HfCrRuAl (space group F-43m, No. 216), neutral vacant Al site (Va_Al), 32 atoms per supercell by PBEsol+DMFT → largest lasting moment of a d shell in the paramagnet 3.282 μB, largest instantaneous moment of a d shell 3.545 μB
Sc2InF7 (space group Cmmm), neutral F vacancy (site 2 of 3), 30-atom cell by HISS (remark: doubtful) → calculated widest gap near the Fermi level 2.739 eV
Nb7C3N4 (space group P-6m2) by DFT-LDA → density of states within about 0.4 eV of the Fermi level 0.468 states/eV per atom
BiVO4 (space group Pbcn) by HSE06 hybrid DFT → lattice constant a 5.015 Å, lattice constant b 12.03 Å, lattice constant c 5.348 Å, density 6.671 g/cm³, mean distance to the nearest neighbour 1.801 Å, shortest distance between two atoms 1.647 Å; vs lab value: a = 5.06, b = 12.02, c = 5.332 Å (diffraction, on the paper's own axes), density 6.63 g/cm³ (pucherite, calculated from unit cell, X-ray)
TaP (space group P21/m) by PET-OMAD-S (machine-learned potential) → volume 15 Å³ per atom
BaSr2CrF8(110) surface (space group P-1, No. 2), 10.6-Å-thick slab by DFT (PBEsol) → electron affinity 2.4 eV
HfZr2S6 (space group P-31m, No. 162), nanosheet, 2 ML by HSE06+D3 → mean distance to the nearest neighbour 2.540 Å, height between the outermost atoms 8.920 Å, mean spacing of the layers 6.046 Å
ZrRh (space group Cmcm, No. 63) by PET-OMAD-S (machine-learned potential) → shear modulus (Hill average) 52.25 GPa, Young's modulus (Hill average) 141.8 GPa, Poisson's ratio (Hill average) 0.357, longitudinal speed of sound in a polycrystal 5.061 km/s, transverse speed of sound in a polycrystal 2.389 km/s, elastic Debye temperature 307.7 K; vs lab value: ZrRh (phase not stated): Debye temperature 300 K (calorimetric)
Hf2Zr2VN5(100) surface (space group C2/m, No. 12), 13.7-Å-thick slab by DFT (PBEsol) → surface energy 3.0 J/m²
CaNi3Al2 (space group P6/mmm, No. 191), Zr replacing Ca (Zr_Ca), 1-in-6 replacement by r²SCAN+rVV10 → substitution energy -0.3 eV
Ga4Al2P3Sb2As (space group R3, No. 146) by PET-OMat-S (machine-learned potential) → formation energy -0.3 eV per atom
V2GaC MAX phase, Nb replacing Ga (Nb_Ga), 1-in-8 replacement by r2SCAN meta-GGA → density of states within about 0.4 eV of the Fermi level 0.537 states/eV per atom
tetragonal SnTiO3 by TASK → median energy of the optical transitions 7.375 eV
Cu2ZnI4 (space group I-42m), (101) surface, 21.3 Å film by MS-PBEl (remark: doubtful: it includes the strain energy of another functional's geometry) → surface energy 0.0 J/m²
Sc4Ru3Co (space group I4/mmm), (100) surface, 11.1 Å film by r²SCAN+rVV10 → work function 4.1 eV
LaAg2Si2 (space group I4/mmm, No. 139) by DFT-LDA → density of states within about 0.2 eV of the Fermi level 0.260 states/eV per atom